Calculated properties

## Ga2SbAs (No. 156), P3m1 order with 25% unlike pairs
PET-OMat-S+D3(BJ) (machine-learned potential) results
cell volume per atom: 26 Å³ per atom

## AlGa2LuO6 (No. 146)
DFT-PBE results
cell volume per atom: 11 Å³ per atom

## SnBaS3 (No. 194)
DFT-PBE results
theoretical density: 4.398 g/cm^3
avg. NN distance r_NN: 2.753 Å
cell parameter a: 6.951 Å
c: 6.356 Å
average distance from the Sn site to its 6 nearest neighbors: 2.573 Å
experiment: SnBaS3 (monoclinic): density 4.14 g/cm³ (experimental)

## Hf4SeS7, isolated sheet
DFT-PBE results
average electron effective mass: 0.40 mₑ

## GaB2As3 (No. 156)
DFT-PBEsol results
theoretical density: 5.329 g/cm^3
avg. NN distance r_NN: 2.125 Å
cell parameter a: 3.572 Å
c: 17.83 Å
average distance from the B site to its 4 nearest neighbors: 2.138 Å

## tin monoxide (SnO) (No. 31), +2.25% shear strain between [001] and [100]
PET-MAD-S 1.6+D3(BJ) (machine-learned potential) results
strain energy: 0.745 meV atom⁻¹
stress in shear: 0.584 GPa

## SiGeP2O (No. 4)
DFT-r2SCAN results
direction-averaged hole mass m_h (harmonic mean): 0.763 mₑ

## In2SeS (No. 187), +0.75% biaxial strain in the (0001) plane
PBE+D3(BJ) results
strain component in the direction normal to (0001): -0.519 %

## Co2CCl2 (No. 164)
rVV10 results
remark: without LO-TO splitting
ω_max(Γ): 466 cm⁻¹

## Pt3Co5Ni2 (No. 156)
PW91 results
magnetization M: 1.1 μB per atom

## Co2BeO3 (No. 44), -2% biaxial strain in the (001) plane
DFT-PBE results
cell volume per atom: 10 Å³ per atom

## Co3Ru3MoW (No. 6)
DFT (LDA) results
mean density of states in a window of roughly ±0.2 eV centred on E_F: 0.773 states/eV per atom

## CuLiO (No. 139)
PBE+D3(BJ) results
cell volume per atom: 11 Å³ per atom
experiment: volume 11.50 Å³/atom (diffraction)

## AlB6N6As (Fmm2)
PBE+D3(BJ) results
mean density of states in a window of roughly ±0.4 eV centred on E_F: 0.085 states/eV per atom

## layered perovskite Ta2SrLi2O7 (No. 139)
DFT-r2SCAN results
E_f: -3.0 eV/atom

## rock-salt calcium sulfide (No. 225)
PET-OMat-S (machine-learned potential) results
E_f: -2.2 eV/atom
experiment: formation enthalpy -482 kJ/mol (cubic)

## Cu6PtCo (No. 187)
MACE-MPA-0 (machine-learned potential) results
E_f: 0.0 eV/atom

## arsenic trisulfide (As2S3) (No. 166)
PBE+D3(BJ) results
cell volume per atom: 20 Å³ per atom
experiment: As2S3 (P21/c): volume 23.14 Å³/atom (diffraction)

## TiAg2Cs2S4 (No. 132)
PET-MAD-S 1.6 (machine-learned potential) results
E_f: -1.2 eV/atom

## Pb2ZrTiO6 (P4mm), -0.5% biaxial strain in the (001) plane
DFT (LDA) results
cell parameter a: 3.947 Å
c: 8.349 Å
theoretical density: 8.292 g/cm^3
avg. NN distance r_NN: 2.053 Å
shortest Zr nearest-neighbour distance: 1.972 Å
longest center-to-vertex distance in the Zr coordination polyhedron: 2.031 Å

## D023 hafnium trialuminide, +3% biaxial strain in the (110) plane, other dimensions held
DFT-r2SCAN results
mean density of states in a window of roughly ±0.2 eV centred on E_F: 0.267 states/eV per atom
strain energy: 26.07 meV atom⁻¹
mean in-plane stress (negative in compression): 7.691 GPa

## MoNbTi2O8 (C2/m), at 8 GPa
DFT-PBEsol results
cell volume per atom: 11 Å³ per atom

## Al2SeS, isolated sheet
PET-OMat-S (machine-learned potential) results
remark: without LO-TO splitting
ω_max(Γ): 458 cm⁻¹

## Ga2InScS6 (No. 164)
DFT (LDA) results
remark: doubtful: it includes the strain energy of another functional's geometry
E_f: -0.9 eV/atom

## Hg2SeTe (No. 160)
DFT-PBEsol results
cell volume per atom: 32 Å³ per atom

## Ta2O5 (Pmmn)
revPBE results
average electron effective mass: 0.41 mₑ

## indium phosphate (InPO4) (No. 65)
PBEsol0 results
calculated minimum direct energy gap: 3.682 eV

## Co4NbTa (No. 216)
DFT-PBE results
magnetization M: 0.2 μB per atom

## SnGe2Si3N8 (No. 6), -1% uniaxial strain along [100]
DFT-PBE results
calculated band-gap energy: 2.6 eV

## LaYO2F2 (R3m)
DFT-PBEsol results
cell volume per atom: 14 Å³ per atom

## Ni5Y (No. 191)
DFT-PBEsol results
E_f: -0.3 eV/atom
experiment: formation enthalpy -204.6 kJ/mol (298 K, experimental value quoted from Pasturel et al.)

## delta′-Al3Li, -0.75% uniaxial strain along [111]
DFT-PBEsol results
mean density of states in a window of roughly ±0.2 eV centred on E_F: 0.316 states/eV per atom
average electron speed at the Fermi level: 11.91 10⁵ m/s
strain energy: 0.267 meV atom⁻¹
axial stress under uniaxial loading (tensile positive): -0.803 GPa